compound & symmetry & case & expt. & method & calculated band gap Eg [eV] \\
\hline
Hf₃SSe₅ & P31m, #157 & atomically thin sheet, 1L & - & PBE0@PBE & 2.23 \\
Ag & - & (001) film, about 10 Å thick, with In for the outermost Ag & - & r2SCAN & 0.00 \\
BiSb₅Te₉ & Cm, #8 & atomically thin sheet, layer count 2 & - & r2SCAN+D4 & 0.66 \\
tetragonal perovskite O₃SnSr & - & - & O3SnSr (Pnma): optical gap 3.88 eV (298 K, direct allowed, undoped sample, UV-visible absorption) & PBEsol & 1.50 \\
HfSe₄Ta & C2/m, #12 & atomically thin sheet, layer count 4 & - & LDA & 0.00 \\
Au₃CuSn₄ & P3̄m1, #164 & - & - & PBE & 0.00 \\
GeN₂Zn (112̄0) & R3m, #160 & slab thickness = 6.4 Å & bulk GeN2Zn (Pna21): band gap 3.4 eV (direct) & PBE & 0.72 \\
ordered Mg₀.₅Zn₀.₅O & Pmmn, #59 & - & Mg0.5Zn0.5O (alloy): band gap 4.5 eV (film, metastable solid solution) & PBE & 1.88 \\
CuPt-ordered InSb₀.₅As₀.₅ (112̄0) & - & slab thickness = 6.7 Å & InSb0.5As0.5 (alloy, zinc blende, F-43m): band gap 0.11 eV (film, 5 K, magneto-infrared transmission) & PBEsol & 0.21 \\
AsB₂In₄P₅ & Cm, #8 & - & - & PBEsol & 0.16 \\
SSn (0 1 0) & Pnma, #62 & slab thickness = 6.0 Å & bulk SSn (Pnma): band gap 1.1 eV & MS2 & 0.68 \\
ZnSnSb2 & I-42d & (110) surface, 4.4 Å film & bulk ZnSnSb2 (I-42d): band gap 0.4 eV & HSEsol & 0.99 \\
Cs₂IMgSb & Cc, #9 & - & - & HSE03 & 1.76 \\
wurtzite ZnTe & P63mc & (10-10) surface, 14.8 Å film & ZnTe (P63mc): band gap 2.3 eV (nanostructure, micro-photoluminescence of single nanowires at room temperature) & PBE+D4 & 1.64 \\
CdGa₂O₄ & R3m, #160 & - & CdGa2O4 (Fd-3m): band gap 3.5 eV (powder, diffuse reflectance) & HSE06@PBE & 3.05 \\
bcc In (0 0 1) & - & slab thickness = 13.3 Å & bulk In (phase not stated): band gap 0 eV (a metal, no gap) & PBEsol & 0.00 \\
Mg₄SSeTe₂ & Pm, #6 & - & - & PBE0@PBE & 3.69 \\
sapphire (Al₂O₃) & - & (101̄1) slab, slab thickness = 9.9 Å & bulk Al2O3 (α, R-3c): band gap 8.7 eV (single crystal) & HSE06@PBE & 5.44 \\
AlGaIn₂N₈Sc₄ & Cm, #8 & - & - & PBE & 1.04 \\
PbAs2O6 & P-31m & - & - & GW (G₀W₀@PBE) & 3.97 \\
GaSeTeTl (1 0 0) & P4/mbm, #127 & slab thickness = 12.7 Å & - & HSE06@PBE & 1.06 \\
GaAlO3 & R3c & (11-20) surface, 9.8 Å film & GaAlO3 (alloy, R-3c): band gap 6.45 eV (film, XPS energy-loss onset) & HSE06@PBE & 3.99 \\
rock-salt HfN & Fm-3m & (001) surface, 9.1 Å film & bulk HfN (Fm-3m): band gap 0 eV (a metal, no gap) & WC+SOC & 0.00 \\
Cu & - & (111)-oriented film, about 10 Å thick, with silver in place of the outermost copper & - & PW91 & 0.00 \\